With HSE12, we obtain for Sn₂Sc₆C (space group Fm3̄m) a calculated bandgap energy of 0.0 eV.

With PBE0, we obtain for Zn₇CaO₈ (space group P3m1) (+0.75% biaxial strain in the (10-10) plane) a calculated bandgap energy of 3.5 eV.

Calculations on Al₂Ga₂PAs₃ (space group Pmm2) with HISS yield a calculated bandgap energy of 2.2 eV.

As measured, LaSe2 (P21/c) has a band gap of 1.06 eV (film, optical transmission). With DFT-HSE06, we obtain for LaSe₂ (space group Immm) (+1.5% biaxial strain in the (010) plane) a calculated bandgap energy of 1.9 eV.

In the lab, unstrained ZnAgRbS2 (alloy, I4/mmm) shows a band gap of 2.05 eV (UV-vis diffuse reflectance). With MS0, we obtain for ZnAgRbS₂ (space group C2/c) (on the lattice of RbNaZnS2) a calculated bandgap energy of 1.5 eV.

Calculations on Cs2RbGaF6 (space group Fm-3m) with DFT-PBEsol yield a calculated bandgap energy of 6.2 eV.

When BS (rhombohedral (r-BS), R-3m) is measured, the optical gap is 3.1 eV (powder, absorption onset at 400 nm, p-type, UV-vis absorption). With DFT (LDA), we obtain for BS (space group P3̄m1) a calculated bandgap energy of 1.9 eV.

With M06-SX, we obtain for HgZn3Se2Te2 (space group P3m1) a calculated bandgap energy of 0.5 eV.